Computed values

Calculations on FrFe2Cl7 in P2/c with r²SCAN+U yield a crystal density of 3.53 g/cm3 and an energy relative to competing phases of 34 meV/atom. Calculations on NaLiS in P4/nmm with r²SCAN+rVV10 yield a total magnetic moment per atom of 0.0 μ_B/atom. Calculations on magnesium aluminate (MgAl2O4) in C2/m with DD-r²SCANH yield a calculated E_gap of 6.8 eV. Calculations on Ti2VO6 in Ima2 with r²SCAN+U yield a V/N of 11 Å³ per atom. Calculations on the β-silver bismuth selenide(10-17) surface with r²SCAN+rVV10 yield a specific surface energy of 0.6 J/m². With r²SCAN+U, we obtain for the MgVSiO4(130) surface in Imma (remark: may be polar) a specific surface energy of 1.6 J/m². With r2SCAN, we obtain for Nb3Mn in Immm a formation energy of 0.1 eV per atom. With r2SCAN, we obtain for BaTiP2 in P-3m1 a total magnetic moment per atom of 0.0 μ_B/atom. With r²SCAN+rVV10, we obtain for the MgZnSnSb2Te(0001) surface in P3m1 a specific surface energy of 0.3 J/m². Calculations on SrCrN2 in I-42d with a test of r²SCAN's magnetic order (no splitting calculated) (remark: not an altermagnet) yield a mean AM spin splitting at the HSE06 level of 0.000 eV. With HSE06, we obtain for Zr5O2N4I4 in P-3m1 a calculated E_gap of 1.4 eV. With r2SCAN, we obtain for Al3C in P3 a total magnetic moment per atom of 0.0 μ_B/atom. With r2SCAN, we obtain for Fe3Sn7 in Im-3m a total magnetic moment per atom of 0.0 μ_B/atom. Calculations on Mn6Ga2Ge in C2/m with r2SCAN yield a formation energy of -0.2 eV per atom. With r²SCAN+rVV10, we obtain for vanadium phosphorus trisulfide (VPS3) in C2/m a total magnetic moment per atom of 0.0 μ_B/atom. Calculations on FePd2Be3 in P4/mmm (double counting: fixed, bands: pbesol, kelvin: 600) with PBEsol+DMFT at 600 K with a fixed double counting yield a magnetic-ion PDOS normalized to the total DOS at the poorer DMFT gap edge (0 when the gap is absent or determined by a wide band) of 0.00 %. With r2SCAN, we obtain for In2N in R3m a total magnetic moment per atom of 0.0 μ_B/atom. With r2SCAN, we obtain for Ag4CdFe2HfO8 in C2/m a spin-spiral energy gain over the lowest collinear state of 2.0 meV per magnetic atom, a spin rotation per unit length along the spiral propagation direction of 323 ° per nm, a spin-spiral period length 2π/q of 11 Å and an angular deviation δθ from collinearity for the nearest twisted spin pair in the magnetic spiral of 78 deg. With r2SCAN, we obtain for HfAl in P4/mmm a formation energy of -0.4 eV per atom. Experimentally, HfAl (Cmcm) has a formation enthalpy of -79.79 kJ/mol, or -0.4135 eV/atom (direct synthesis calorimetry). With r2SCAN, we obtain for Ni2AlZr2N5 in Cm a V/N of 11 Å³ per atom. With r2SCAN, we obtain for LaYMgO4 in P2_12_12_1 a formation energy of -3.5 eV per atom. With r2SCAN, we obtain for TiIrO4 in P2_1/c a crystal density of 8.01 g/cm3, an energy relative to competing phases of 16 meV/atom, a cohesive energy (E_coh) of 5.98 eV per atom and a N(EF) of 0.26 per eV per atom. Calculations on CaAgSe2 in Cm with r2SCAN yield a formation energy of -1.2 eV per atom. Calculations on zinc-blende SnC in F-43m with r²SCAN+rVV10 yield a V/N of 16 Å³ per atom.